First-principles data

monoclinic Ge2BiSb3Te8 (space group #6) by HSE06@PBE (remark: doubtful: the step to a band edge, which was taken from another method's bands, may not hold here) → calculated band gap Eg 0.44 eV
InGa5N6 (space group Cm), neutral N vacancy (site 2 of 6), 36-atom cell by DFT (PBEsol) (remark: doubtful) → total spin moment ms of the cell 0.390 μB, maximum local spin moment 0.056 μB
L10 FeNi (space group P4/mmm) by vdW-DF-cx → net magnetic moment μ 1.59 μB per atom [lab value: Fe0.5Ni0.5 (alloy, Fm-3m): saturation moment per atom = 1.69 μB (experimental value quoted from Swartzendruber et al.)]
monoclinic Ge2BiSbS5 (space group #8) by DFT (PBEsol) (remark: doubtful: the cell and its end members may not have kept one structure) → excess enthalpy over a mechanical mixture of Cm Ge2Sb2S5 and Cm Ge2Bi2S5 1.797 meV/atom